Calculated properties

Compound	Symmetry	Case	Method	Remark	Result	experiment
KAgHgS2	C2/m	-	B3LYP	-	computed direct band gap 1.542 eV	-
Cs2F6InK	Fm-3m, No. 225	on the lattice of Cs2KNiF6	PBEsol	-	Hill-averaged Poisson ratio 0.340; speed of sound (longitudinal, polycrystalline) 4.386 km/s; transverse acoustic velocity vT in polycrystalline form 2.162 km/s; θD from elastic constants 278.8 K	-
lutetium(III) phosphate	P4/nbm, No. 125	-	PBEsol+D3	doubtful: it includes the strain energy of another functional's geometry	formation energy from the elements -3.1 eV per atom	LuPO4 (I41/amd): formation enthalpy = -1956 kJ/mol (powder, 298.15 K, oxide-melt solution calorimetry)
NiAs-type niobium(II) sulfide	-	-	LAK	-	D(E) averaged from about 0.2 eV below to about 0.2 eV above EF 0.648 states/eV per atom; avg. Fermi velocity vF 5.533 10⁵ m/s	-